First-principles data

trigonal Pb3S4Se2Sn3 in P3m1, +2% strain along [0001], no Poisson relaxation | N12 (remark: doubtful: the differences between the cells may be largely numerical noise or rounding; without LO-TO splitting) | ω_max(Γ): 230 1/cm
tetragonal Hf2RhZr in P4/mmm, +1.6% strain along [110], no Poisson relaxation | r²SCAN (remark: without LO-TO splitting) | ω_max(Γ): 180 1/cm
3R-silver indium oxide, ε_[1-100] = +2.4%, uniaxial | HSE (remark: without LO-TO splitting) | ω_max(Γ): 611 1/cm; vs expt.: unstrained AgInO2 (3-layer polytype, R-3m): highest zone-centre phonon 614 cm⁻¹ (powder, Raman)
BaCuGe in P-6m2 | r²SCAN | basal-plane resistivity scaling figure of merit (ρ0λ): 12.42 10⁻¹⁶ Ω m²
monoclinic selenium disulphide in C2 | rVV10 | mean atomic volume: 24.9 Å³/atom
orthorhombic AuClCs2 in Cmcm | SCAN+rVV10 (remark: doubtful: it includes the strain energy of another functional's geometry) | formation energy from the elements: -1.33 eV atom⁻¹
trigonal AlGa5PSb5 in P3m1 | PET-OMat-S (machine-learned potential) | mean atomic volume: 28.5 Å³/atom
tetragonal CIn2O in I-42d | r²SCAN (remark: doubtful: the gap is so narrow that the bands may be crossed or inverted) | calculated band gap: 0.14 eV
tetragonal CaLa2Mg3 in P4/mmm, lattice parameters set to SrMg3La2 values | r²SCAN | phonon-limited basal-plane resistivity at room temperature: 65.49 μΩ·cm | c-axis electron-phonon resistivity at room temperature: 58.86 μΩ·cm | electron-phonon coupling constant λ: 0.340 | mean free path of electrons at room temperature: 4.636 nm
orthorhombic iodine(III) fluoride in Cmc2_1 | rVV10 (remark: doubtful: the cell's symmetry or starting geometry may have kept it from a lower structure) | a: 5.228 Å | lattice constant b: 7.715 Å | c: 6.860 Å | D_calc: 4.414 g cm⁻³ | average nearest-neighbor distance: 2.035 Å | shortest bond length from F to its first coordination sphere: 1.957 Å
LaNiAs in I41md | MS-PBEl | formation energy from the elements: -1.09 eV atom⁻¹
triclinic Ag2BaHfS3Se in P1 | PET-OMat-S+D3(BJ) (machine-learned potential) | arithmetic mean of the Voigt and Reuss shear moduli: 10.97 GPa | VRH Young's modulus: 30.03 GPa | frequency of the highest optical mode at Γ in the computed cell: 358.8 1/cm | alloy formation enthalpy from the I222 parent compounds BaAg2HfSe4 and BaAg2HfS4: 1.894 meV/atom | ν_VRH: 0.369 | polycrystalline P-wave velocity: 3.010 km/s
Rh2IrSb in I4/mmm | RPA@PBEsol (remark: doubtful: it includes the strain energy of another functional's geometry) | formation energy from the elements: -0.08 eV atom⁻¹
cubic CuNi4Ta in F-43m | HISS+SOC | density of states within about 0.2 eV of the Fermi energy: 0.434 states/eV per atom
cubic Ag3NbS4 in I-43m | PET-OMAD-S (machine-learned potential) | mean atomic volume: 18.2 Å³/atom
MgIn2SiO6 in R-3 | PBE0 | arithmetic mean of the Voigt and Reuss shear moduli: 100.6 GPa | VRH Young's modulus: 249.9 GPa | C11: 345.4 GPa | C12: 126.8 GPa | C13: 56.56 GPa | C33: 299.2 GPa